DFT results

Hf2ZrSeTe5 (space group #156) was studied in r2SCAN+rVV10 (remark: doubtful: it includes the strain energy of another functional's geometry), where its ΔEf equals -1.09 eV atom⁻¹.
cinnabar (HgS) ((11-20)-plane biaxial strain: -0.8%) was studied in LDA, where its volume equals 21.8 Å3/atom. When unstrained HgS (P3221) is measured, the volume is 23.55 Å³/atom (diffraction).
K2Ag2TiS4 (space group #21) was studied in PBEsol, where its compression modulus equals 28 GPa.
TaTi2SiC4 (space group #156) was studied in WC, where its density of states N(E) averaged over approximately EF ± 0.2 eV equals 0.287 states/eV per atom.
Mg3CdS3Se (space group Cm) was studied in optB88-vdW, where its electron band mass equals 0.22 mₑ.
Within PET-OMat-S (machine-learned potential), Ag3VSe4 (space group #215) is found to have a wavenumber of the lowest-lying optical phonon at the Brillouin zone centre (negative if imaginary) of 35.23 1/cm, a Tr(κL)/3 at 300 K of 1.270 W/m·K and an average lattice thermal conductivity of the isotopically pure crystal at 300 K of 1.273 W/m·K.
Ba6SnS8 (space group Fm-3m) was studied in PBEsol, where its orientationally averaged effective hole mass (harmonic average) equals 0.778 mₑ, its Hill shear modulus equals 22.72 GPa, its E_VRH equals 57.99 GPa, its elastic modulus C11 equals 90.11 GPa and its elastic modulus C12 equals 19.78 GPa.
Rb2LaYO4 (space group #10) was studied in r2SCAN, where its volume equals 18.4 Å3/atom.
Within SevenNet-0 (machine-learned potential), Ca2ThTe3S (space group Amm2) is found to have a Hill shear modulus of 14.80 GPa, an E_VRH of 37.39 GPa, a maximum phonon frequency at Γ (simulation cell) of 215.1 1/cm, a mixing energy relative to Ca2ThTe4 and Ca2ThS4 in the Cmmm structure of 3.790 meV atom⁻¹, a Poisson's ratio (Voigt–Reuss–Hill average) of 0.263 and a polycrystalline P-wave velocity of 3.068 km/s.
In3Sc2Os (space group #123) was studied in rev-vdW-DF2, where its density of states N(E) averaged over approximately EF ± 0.2 eV equals 0.505 states/eV per atom.
NaAlO2 (space group I-42d) was studied in HISS, where its calculated smallest valence-to-conduction band gap at the same k-point equals 7.106 eV.
NiBiIn4 (space group #123) was studied in HSE06, where its density of states N(E) averaged over approximately EF ± 0.4 eV equals 0.398 states/eV per atom.